Pb$_2$HfSnO$_6$ [P4/mmm] / GGA-PBEsol (remark: without LO-TO splitting) / ω$_{max}$(Γ): 758 cm⁻¹
BaAlSi [P-6m2] / GGA-PBEsol (remark: without LO-TO splitting) / ω$_{max}$(Γ): 416 cm⁻¹
tetragonal CsO2 [I4/mmm], -1.2% biaxial strain in the (001) plane / GGA-PBEsol (remark: without LO-TO splitting) / ω$_{max}$(Γ): 1189 cm⁻¹ [observed: unstrained CsO2 (I4/mmm): highest zone-centre phonon 1137 cm⁻¹ (300 K, Raman)]
PtAu [P4/mmm] / EAM (force field) (remark: without LO-TO splitting) / ω$_{max}$(Γ): 141 cm⁻¹
Sn2CGe [P-4m2] / GGA-PBEsol (remark: without LO-TO splitting) / ω$_{max}$(Γ): 473 cm⁻¹
K$_5$Sr$_2$Sb$_3$ [I4/mmm] / MACE-MPA-0 (machine-learned potential) (remark: without LO-TO splitting) / ω$_{max}$(Γ): 130 cm⁻¹
NaAgSe [P4/nmm] / r²SCAN+rVV10 (remark: without LO-TO splitting) / ω$_{max}$(Γ): 179 cm⁻¹
wurtzite AlN [P63mc], on the lattice of GaN / PET-MAD-S 1.6+D3(BJ) (machine-learned potential) (remark: without LO-TO splitting) / ω$_{max}$(Γ): 676 cm⁻¹ [observed: AlN (F-43m): highest zone-centre phonon 646 cm⁻¹ (film, infrared spectroscopic ellipsometry)]
rock-salt NbC [Fm-3m] / optB86b-vdW (remark: without LO-TO splitting) / ω$_{max}$(Γ): 531 cm⁻¹ [observed: zone-centre TO phonon 17 THz (zone-centre optical mode, TO and LO not distinguished)]
B1 tantalum carbide, uniaxially strained by +1.5% along [001] / GGA-PBE (remark: without LO-TO splitting) / ω$_{max}$(Γ): 553 cm⁻¹
ScTlS$_2$ [P6$_3$/mmc] / GGA-PBE (remark: without LO-TO splitting) / ω$_{max}$(Γ): 348 cm⁻¹
NaCl-type hafnium carbide, uniaxially strained by +2% along [001] / GGA-PBE (remark: without LO-TO splitting) / ω$_{max}$(Γ): 436 cm⁻¹